With r2SCAN meta-GGA, we obtain for MgTiAgTl (space group F4̄3m, No. 216) (at the lattice parameters of MgHfAgTl) a net magnetic moment μ of 0.32 μ_B/atom. Calculations on ordered Cd₀.₂₅Zn₀.₇₅O (space group Cm, No. 8) with DFT (PBE) yield a formation enthalpy of -1.30 eV atom⁻¹. With RPBE, we obtain for a sheet of PbO (on the lattice of SnO) an electron affinity of 1.77 eV. With rigid-ion Morse (force field), we obtain for ordered Ba₀.₇₅Sr₀.₂₅O (space group Pm3̄m, No. 221) (+2.25% [110]/[001] shear strain) an energy relative to the unstrained structure of 0.601 meV per atom and a shear stress component of 0.429 GPa. With DFT (PBE), we obtain for MoVN2 (space group P-6m2) a crystal density of 7.734 g/cm3, a mean NN distance of 2.107 Å, a unit cell dimension a of 2.858 Å, a c of 5.310 Å and a mean V-site bond distance (CN = 6) of 2.096 Å. With PET-OMAD-S+D3(BJ) (machine-learned potential), we obtain for ordered WSe₁.₂₅Te₀.₇₅ (space group Cm, No. 8) ((100) in-plane biaxial strain of -0.8%) an energy relative to the unstrained structure of 1.828 meV per atom and an average in-plane normal stress (+ tensile, − compressive) of -1.771 GPa. Calculations on PbSi₂N₄ (space group Cc, No. 9) with GFN1-xTB (tight binding) yield a volume per atom of 12.4 Å³ per atom. Calculations on ordered TiS₀.₅Se₁.₅ (space group P3m1, No. 156) with PBE+D3(BJ) yield a unit cell dimension a of 3.445 Å, a c of 11.59 Å, a crystal density of 5.084 g/cm3 and a mean NN distance of 2.496 Å. With DFT-LDA, we obtain for L12 Pt₃Al (at the lattice parameters of Pt₃Ni) a density of states N(E) averaged over approximately E_F ± 0.2 eV of 0.600 states/eV per atom and an average band velocity magnitude at E_F of 4.102 10⁵ m/s. With DFT-LDA, we obtain for Al₄C₂Sn (space group R3m, No. 160) (at a pressure of 2 GPa) a density of states N(E) averaged over approximately E_F ± 0.2 eV of 0.220 states/eV per atom. With DFT (PBEsol), we obtain for TiMoGe (space group P3m1, No. 156) a volume per atom of 16.1 Å³ per atom. Calculations on MnZnSb₂O₇ (space group C2, No. 5) (under uniaxial strain of -0.8% in the [010] direction) with r2SCAN meta-GGA yield a volume per atom of 14.2 Å³ per atom. Calculations on ordered Sn₀.₁₂₅Si₀.₈₇₅C (space group P3m1, No. 156) with DFT (PBE) yield a formation enthalpy of -0.06 eV atom⁻¹. Calculations on GaAlPAs (space group Pmm2) (-1.6% uniaxial strain along [010]) with rSCAN yield an electron effective mass of 0.34 m_e. With DFT (PBEsol), we obtain for NbMoN₂ (space group P3̄m1, No. 164) a density of states N(E) averaged over approximately E_F ± 0.2 eV of 0.391 states/eV per atom and an average band velocity magnitude at E_F of 6.107 10⁵ m/s. With r2SCAN+rVV10, we obtain for Pb₂SnZr₃O₉ (space group P3̄m1, No. 164) (at the lattice parameters of Pb₂SnTi₃O₉) an electron effective mass of 0.25 m_e. With PBE+D3(BJ), we obtain for Mo₄S₃Se₃Te₂ (space group Pm, No. 6) a distance from tellurium to the closest atom in its first coordination shell of 2.702 Å and a distance from tellurium to the furthest atom in its first coordination sphere of 2.712 Å. With DFT (PBE), we obtain for CSiO₄ (space group Fmmm, No. 69) (at a pressure of 6 GPa) a unit cell dimension a of 4.775 Å, a b-axis length of 12.17 Å, a c of 11.28 Å, a crystal density of 2.110 g/cm3, a mean NN distance of 1.439 Å and a mean C-site bond distance (CN = 4) of 1.381 Å. With PET-OMat-S (machine-learned potential), we obtain for Si₄C₃Ge (space group P6₃mc, No. 186) (under uniaxial strain of -3% in the [0001] direction) an energy relative to the unstrained structure of 14.33 meV per atom and a uniaxial stress (+ tensile, − compressive) of -12.11 GPa. With DFT-LDA, we obtain for Cr₆GaBi (space group P6̄m2, No. 187) a net magnetic moment μ of 0.00 μ_B/atom. Calculations on trigonal Se with DFT (PBEsol) yield a C33 of 104.1 GPa, a C44 of 39.23 GPa, a ν_H of 0.222, a v_L (polycrystal) of 3.201 km/s, a polycrystalline shear wave velocity of 1.915 km/s and a Debye temperature Θ_D from the average sound velocity of 218.8 K. In the lab, it shows a C33 of 83.6 GPa (at room temperature, on a single crystal), a C44 of 18.3 GPa (single crystal), a Poisson's ratio of 0.27 (trigonal, isotropic value calculated from elastic data), a longitudinal speed of sound of 3350 m/s (293 K) and a Debye temperature of 150 K (hexagonal, low-temperature value). In the lab, Se (amorphous) shows a transverse speed of sound of 0.96 km/s (290 K). With DFT (PBE), we obtain for V2Se5 (space group I4/mmm) (at 4 GPa) a volume per atom of 31.5 Å³ per atom. Calculations on TiCoCu₂ (space group P4mm, No. 99) with EAM (force field) (remark: doubtful: it relaxed to a cell whose proportions differ from the given one's by over 8%; without LO-TO splitting) yield a highest optical phonon frequency at Γ of 262 1/cm. Calculations on ReSSe (space group P3̄m1, No. 164) ((0001) in-plane biaxial strain of +1%) with PBE+D3(BJ) yield a density of states N(E) averaged over approximately E_F ± 0.2 eV of 0.665 states/eV per atom and an average in-plane normal stress (+ tensile, − compressive) of 1.064 GPa. With DFT (PBEsol), we obtain for GeSi₅C₆ (space group P31m, No. 157) a formation enthalpy of -0.13 eV atom⁻¹. Calculations on ordered Sn₀.₃₇₅Ge₀.₃₇₅Si₀.₂₅ (space group Pmm2, No. 25) with PET-OMAD-S (machine-learned potential) yield a Debye temperature Θ_D from the average sound velocity of 258.4 K. With DFT (PBE), we obtain for cubic HfO2 (space group Fm-3m) a polycrystalline shear wave velocity of 3.224 km/s and a Debye temperature Θ_D from the average sound velocity of 481.9 K. In experiments on HfO2 (P21/c), the Debye temperature is 484 K (polycrystal, from elastic constants, from sonic-resonance elastic moduli). With DFT (PBE), we obtain for In₃V₃N₈ (space group P6̄, No. 174) ((0001) in-plane biaxial strain of -0.8%) a unit cell dimension a of 8.595 Å, a c of 3.306 Å, a crystal density of 4.785 g/cm3, a mean NN distance of 1.856 Å, a distance from vanadium to the closest atom in its first coordination shell of 1.728 Å and a distance from vanadium to the furthest atom in its first coordination sphere of 1.880 Å. With PET-OMAD-S (machine-learned potential), we obtain for Rb₃La₂P₃ (space group R3̄m, No. 166) a C11 of 30.10 GPa, a C12 of 14.84 GPa, a C13 of 7.87 GPa, a C33 of 25.94 GPa and a C44 of -1.13 GPa. With PBE+D3(BJ), we obtain for SnSSe (space group P3̄m1, No. 164) a C33 of 30.32 GPa, a C44 of 11.07 GPa and a ν_H of 0.246. Calculations on La₄Hf₃O₁₂ (space group R3̄, No. 148) with DFT (PBEsol) yield an electron effective mass of 1.45 m_e. With DFT-LDA, we obtain for AgCuAl₆ (space group P4/mmm, No. 123) ((001) in-plane biaxial strain of +1.6%) a density of states N(E) averaged over approximately E_F ± 0.2 eV of 0.371 states/eV per atom, an energy relative to the unstrained structure of 4.583 meV per atom and an average in-plane normal stress (+ tensile, − compressive) of 2.824 GPa.